{"formula": "Bi3Br4LuO4", "sg": "I4mm, no. 107", "xc": "SevenNet-l3i5+D3(BJ) (machine-learned potential)", "shear modulus (Hill average) [GPa]": 21.78, "Young's modulus (Hill average) [GPa]": 54.85, "highest zone-centre vibration of the computed cell [cm⁻¹]": 545.3, "energy of mixing from LuOBr and BiOBr in the P4/nmm structure [meV/atom]": 7.906, "Poisson's ratio (Hill average)": 0.259}
{"formula": "F6Fr2NaTl", "sg": "Fm-3m, no. 225", "xc": "LDA+SOC", "bulk modulus [GPa]": 47}
{"formula": "AsBIn3Sb3", "sg": "R3m, no. 160", "xc": "DFT-PBEsol", "energy of formation [eV/atom]": 0.20}
{"formula": "BaMoO6SrZn", "sg": "F-43m, no. 216", "xc": "DFT (LDA)", "bulk modulus [GPa]": 161}
{"formula": "Ga3Ta2Zn", "sg": "R-3m, no. 166", "xc": "DFT (LDA)", "calculated band gap [eV]": 0.00}
{"formula": "N2TiZn", "sg": "I-42d, no. 122", "case": "biaxially strained by +1.5% in the (001) plane", "xc": "PBEsol on HSE06 bands + spin-orbit coupling", "electron mobility at 300 K (mean over directions) [cm²/(V s)]": 180.0, "electron mobility at 300 K (in the strained plane, on average) [cm²/(V s)]": 185.1, "electron mobility at 300 K (normal to the strained plane) [cm²/(V s)]": 169.8, "hole mobility at 300 K (mean over directions) [cm²/(V s)]": 36.70, "hole mobility at 300 K (in the strained plane, on average) [cm²/(V s)]": 37.89, "hole mobility at 300 K (normal to the strained plane) [cm²/(V s)]": 34.34}
{"formula": "ZnIn2Se4", "sg": "R3m", "experiment": "ZnIn2Se4 (I-4): band gap = 1.82 eV", "xc": "HSEsol", "calculated band gap [eV]": 0.69}
{"formula": "Au3CuF8", "sg": "C2/m, no. 12", "xc": "r2SCAN+D3(BJ)", "net moment [μB/atom]": 0.00}